Calculated properties

Formula	Symmetry	System	Theory	Remark	Calculated direct band gap [eV]	expt.
bütschliite K2CaC2O6	-	-	GGA-PBEsol	-	4.399	-
ordered CdS0.75Se0.25	Cm	-	GGA-PBEsol	-	0.732	-
SrHF	F-43m	-	HSE06@PBE	-	5.977	-
MgBi2TiO6	R3	-	HSE03	-	3.722	-
ordered W0.5Mo0.5Te2	P-6m2	pressure: 4.5 GPa	optB88-vdW	-	0.964	-
Ag2S	Pn-3m	-	PBE+D3	-	1.522	Ag2S (α, P21/c): band gap 0.9 eV (bulk, approximate value)
ordered CdSe0.375Te0.625	Pm	Pm atomic arrangement with 50% mixed pairs	HSE	-	1.256	-
ordered GeS0.25Se0.5Te0.25	Pm	-	rev-vdW-DF2	-	0.688	-
ordered Al1.75Ga0.25NP	Pm	pressure: 4 GPa	HSEsol	-	0.376	-
ZrSn2S3Se3	-	two-dimensional (2D) nanosheet, lattice fixed to that of TiSn2S3Se3	DFT-LDA	-	0.844	-
MoSeTe	P-3m1	-	r²SCAN	-	1.362	-
Cs2SnI6	Fm-3m	-1% biaxial strain in the (110) plane	HSE06@PBE	-	0.907	-
Zr2Si2SO7	Cm	-	SCAN	-	3.647	-
Pb3LaTa3O12	R3m	+1% uniaxial strain along [0001]	GGA-PBE	-	3.121	-
cubic spinel CdIn2O4	-	-	PBE+D3	-	1.046	-
ordered Mg0.5Zn0.5O	P3m1	-0.8% [0001] uniaxial strain	HSE06@PBE	-	3.326	Mg0.5Zn0.5O (alloy, P63mc): band gap 4.5 eV (film)
ordered ZrSe1.5S0.5	-	two-dimensional (2D) nanosheet	PBE0@PBE	-	2.053	-
GeSiO4	P21	+0.8% biaxial strain in the (001) plane	revPBE+D3(BJ)	-	4.277	-
Pb3Se2Te	C2/m	(001)-plane biaxial strain: +1%	RPBE	-	0.392	-
Cs3KAg2Sb2	Pm	+3% biaxial strain in the (001) plane, other dimensions held	GGA-PBE	-	0.951	-
Sb2Te3	-	sheet, +3% biaxial strain in its plane	GGA-PBE	-	0.830	-
TlGeBrI2	Cm	-	PBEsol0	-	1.992	-
cubic perovskite KZnF3	-	under uniaxial strain of -2.4% in the [001] direction, other dimensions fixed	GGA-PBE	-	5.412	-
ordered Sc0.75Al0.25N	R-3m	-	GGA-PBEsol	doubtful: the gap is so narrow that the bands may be crossed or inverted	1.410	-
BiScSTe2	R3m	-	PW91	-	0.585	-
SnCdO2	P4mm	lattice fixed to that of SnZnO2	PBE0@PBE	-	2.139	-
BaO2	Pnma	pressure: 4.5 GPa	HSE06@PBE	-	5.420	-
monoclinic InSe	-	-	DFT-LDA	-	0.881	InSe (rhombohedral, R3m): smallest direct gap 1.35 eV
TiSn2SiO8	P3m1	pressure: 3 GPa	HSEsol	-	5.077	-
Sr2SiCO6	R32	on the lattice of Ca2SiCO6	HSE06@PBE	-	5.777	-
SrSnHf2O6	P4/mmm	-	HSE06@PBE	-	4.173	-
NaLaZr2O6	P4/mmm	-	GW (G₀W₀@PBE)	-	4.735	-